Formula & Symmetry & System & Theory & Remark & Result & measured \\
\hline
Pb$_9$Sb$_8$S$_{21}$ & C2/c, monoclinic & +3.38% [100]/[010] shear strain & DD-RSH-CAM & - & calculated bandgap energy 2.14 eV & unstrained Pb9Sb8S21 (semseyite, C2/c): band gap 1.5 eV \\
Nb2Co & P-3m1 & - & PBEsol & - & magnetization M 0.34 μB/atom & - \\
In$_5$BAs$_6$ & Pm, monoclinic & +1% biaxial strain parallel to (001) & PBEsol & - & E(ε) − E(0) 1.580 meV atom⁻¹; average in-plane stress (σ$_{xx}$ + σ$_{yy}$)/2 (tensile > 0) 1.169 GPa & - \\
SiBiS & C2/m, monoclinic & - & r²SCAN+rVV10 & - & formation energy -0.27 eV atom⁻¹ & - \\
InAl$_4$NSb$_4$ & I$\bar{4}$, tetragonal & under 1 GPa pressure & PET-OMat-S (machine-learned potential) & - & single-crystal elastic constant C44 35.83 GPa; Poisson's ratio (Voigt–Reuss–Hill average) 0.305; longitudinal sound velocity v$_l$ (polycrystalline) 4.628 km s⁻¹; v$_t$ (polycrystal) 2.453 km s⁻¹; Debye temperature from elastic constants 279.4 K & - \\
cupric oxide & Fm$\bar{3}$m, cubic & - & PBEsol & - & single-crystal elastic constant C44 49.10 GPa; Poisson's ratio (Voigt–Reuss–Hill average) 0.407; longitudinal sound velocity v$_l$ (polycrystalline) 6.019 km s⁻¹; v$_t$ (polycrystal) 2.378 km s⁻¹; Debye temperature from elastic constants 384.1 K & CuO (C2/c): Poisson's ratio 0.31 (polycrystal, measured elastic data extrapolated to full density), Debye temperature 390 K (calorimetric, low-temperature heat capacity) \\
HoAl$_2$ & Fd$\bar{3}$m, cubic & - & PBEsol & not the ground state & volume 19.5 Å^3/atom & - \\
C$_7$H$_8$Cl$_2$O$_4$ & C2, monoclinic & under 8 GPa pressure & rVV10 & doubtful & conduction-band effective mass 3.98 m₀ & - \\
W$_2$MoSe$_6$ & P$\bar{6}$m2, hexagonal & under 0.5 GPa pressure & r²SCAN+D3(BJ) & - & volume 20.9 Å^3/atom & - \\
MgLa$_3$O & Pm$\bar{3}$m, cubic & +2% strain along the [001] axis, no transverse cell relaxation & HSE06 & - & calculated bandgap energy 0.00 eV & - \\
NbNi3 & Pmmn & -3% uniaxial strain along [100], other dimensions held & PET-OMAD-S (machine-learned potential) & - & E(ε) − E(0) 13.19 meV atom⁻¹; uniaxial stress (tension positive) -12.31 GPa & - \\
nitrogen & R$\bar{3}$c, rhombohedral & under 1 GPa pressure & HSE06+D3 & - & calculated bandgap energy 9.19 eV & N2 (Pa-3): optical gap 8.5 eV (film, 6 K, VUV absorption) \\
Sn$_4$Si$_3$ & R3m, rhombohedral & -1% biaxial strain parallel to (0001) & LDA & - & electronic density of states near the Fermi level (within about 0.4 eV) 0.128 states/eV per atom & - \\
Al$_2$GaTe$_3$ & C2/m, monoclinic & - & PET-OMAD-S+D3(BJ) (machine-learned potential) & - & volume 28.1 Å^3/atom & - \\
Zn$_5$HgSe$_3$Te$_3$ & P3m1, trigonal & +4.5% [11$\bar{2}$0]/[1$\bar{1}$00] shear strain & PBEsol & - & E(ε) − E(0) 3.581 meV atom⁻¹; shear stress 0.975 GPa & - \\
SrSnF$_6$ & R$\bar{3}$, rhombohedral & - & r2SCAN & - & volume 20.9 Å^3/atom & - \\
Cd$_3$HgS$_2$Te$_2$ & R3m, rhombohedral & - & HISS+SOC & - & volume 29.6 Å^3/atom & - \\
W$_5$CoRu$_5$Pt & Imm2, orthorhombic & - & HSE06 & - & calculated bandgap energy 0.00 eV & - \\
BaVP2 & P4/nmm & - & PET-OMat-S (machine-learned potential) & - & volume 24.1 Å^3/atom & - \\
Na$_2$SiN$_2$ & C2/m, monoclinic & lattice fixed to that of Na$_2$CN$_2$ & r2SCAN & - & orientationally averaged effective hole mass (harmonic average) 1.486 m₀ & - \\
In$_5$GaP$_6$ & P3m1, trigonal & - & GFN1-xTB (tight binding) & - & volume 25.8 Å^3/atom & - \\
C$_7$H$_5$As & Pc, monoclinic & - & optB88-vdW & doubtful & orientationally averaged effective hole mass (harmonic average) 2.120 m₀ & - \\
TaMo3 & Immm & - & optB88-vdW & - & electronic density of states near the Fermi level (within about 0.2 eV) 0.491 states/eV per atom; average band velocity magnitude at E$_F$ 7.458 10⁵ m/s & - \\
Sc$_3$Cu$_2$Hg & P4/mmm, tetragonal & - & r2SCAN & - & single-crystal elastic constant C33 135.0 GPa; single-crystal elastic constant C44 57.66 GPa; Poisson's ratio (Voigt–Reuss–Hill average) 0.291; longitudinal sound velocity v$_l$ (polycrystalline) 4.683 km s⁻¹; v$_t$ (polycrystal) 2.541 km s⁻¹; Debye temperature from elastic constants 319.7 K & - \\